Crystal	Symmetry	lab value	Theory	Result
SbI (antimony monoiodide)	Pnma	-	vdW-DF-cx	volume 37.5 Å³ per atom
BiSeBr (bismuth selenide bromide)	Pnma	-	r2SCAN+rVV10	theoretical Kane energy of the transition across the least direct gap 0.80 eV; theoretical height of the onset of absorption above the band gap 0.15 eV
AcC6	P6/mmm	-	PBEsol	density 6.08 g/cm³; states at Fermi level 0.22 per eV per atom
CI₂Lu₂	R3̄m	-	r2SCAN+D4	density-of-states mass of the electrons 1.96 mₑ; electrons' least distance to the next band, among the states near their edge 2.90 eV; electron mass in the lightest direction 0.33 mₑ; electron mass in the heaviest direction 5.91 mₑ; electrons' distance to the next band at their edge 3.49 eV; density-of-states mass of the holes 1.39 mₑ
YOF	P-3m1	-	r2SCAN+D4	lowest optical vibration at Γ 51 cm⁻¹; highest vibration at Γ, with the longitudinal shift 617 cm⁻¹; least principal static permittivity 8.09
AlFO₃Se	P3	-	r²SCAN	net magnetic moment 0.00 μB per atom
CuSi₁₃Tc₇	Cc	-	r²SCAN	volume 13.8 Å³ per atom
CuF₄Li	I4/mcm	-	r2SCAN+rVV10	static dielectric constant 11.7
In₂PdY	Cmcm	-	r2SCAN, from the optical spectrum	plasma energy of the free electrons 3.85 eV
ThRuC	P42/mmc	-	PBE	net magnetic moment 0.00 μB per atom
BiCaLi	Pnma	-	HSE06+D3	theoretical least direct gap 0.83 eV; density 5.96 g/cm³; energy above competing phases -112 meV/atom
Li₂PtSi	F4̄3m	-	r²SCAN	net magnetic moment 0.00 μB per atom
ordered SrBr₀.₅Cl₁.₅	Pn3̄m	-	r2SCAN+rVV10	net magnetic moment 0.00 μB per atom
ZrCo2B2	I4/mmm	-	PBE	volume 10.3 Å³ per atom
VW	Imma	-	r²SCAN	theoretical band gap 0.00 eV
NaBrF₄ (sodium tetrafluoridobromate(III))	I4/mcm	-	HSE06	theoretical band gap 4.85 eV
CaIn₂Zn	I4/mcm	-	r2SCAN+rVV10	share of sunlight that a flat surface absorbs 21 %; plasmonic quality −ε1/ε2 at 532 nm 1.47; reflectance at 532 nm 78 %; transmittance of daylight through a film 10 nm thick 23 %; contrast of the reflectance between polarisations at 532 nm 5 points; ratio of the second-greatest to the greatest of the three principal plasma energies 1
ZrNi4P2	P42/mnm	-	r2SCAN, from the Fermi surface	mean plasma frequency 3.34 eV
CsICl₂ (cesium dichloroiodate)	R3̄m	-	r2SCAN+rVV10	change of the mean refractive index with pressure 49.10 10⁻³ per GPa; largest stress-optic coefficient 33.26 per TPa; largest acousto-optic figure of merit for longitudinal sound 71.1 10⁻¹⁵ s³/kg; largest Brillouin figure n⁷p²/ρv 925.4 10⁻⁹ m² s/kg
NiAs-type TiAs	P63/mmc	-	r²SCAN	phonon-limited resistivity at 300 K along the best direction 20.61 μΩ cm
S₂SeZn₃	R3m	-	r²SCAN	volume 20.6 Å³ per atom
AlBCs₂S₄	C2	-	r2SCAN+rVV10	net magnetic moment 0.00 μB per atom
Nb₂Ti	P3̄m1	-	PBEsol with the coupling to phonons	Sommerfeld coefficient γ 22.98 mJ/(mol K²)
BeCN₂	P1	-	r2SCAN+rVV10	net magnetic moment 0.00 μB per atom
BaGaOSb	P6₃mc	-	r2SCAN, averaged at 300 K	mean hole mass 0.49 mₑ
H₄K₄O	Cm	-	HSE06	theoretical band gap 4.80 eV
CsCuF4	P4/mmm	-	r2SCAN+rVV10	formation energy -2.25 eV per atom
Pd₈Pt₁₁Zn₅	P4/mmm	-	r²SCAN	volume 14.7 Å³ per atom
CaSiN₂ (calcium silicon nitride)	P4₁2₁2	CaSiN2 (Pbca): volume = 12.11 Å³/atom (150 K, diffraction)	r²SCAN	volume 12.4 Å³ per atom
AlLi₃Pd	R3m	-	r²SCAN	volume 14.7 Å³ per atom
Li₅Sn₂	R3̄m	density = 3.54 g/cm³ (rhombohedral, from lattice constants)	r2SCAN+rVV10	density 3.62 g/cm³; energy above competing phases -1 meV/atom; cohesive energy 2.59 eV/atom; states at Fermi level 0.15 per eV per atom
cubic zinc telluride	-	volume = 28.22 Å³/atom (diffraction)	r²SCAN	volume 28.6 Å³ per atom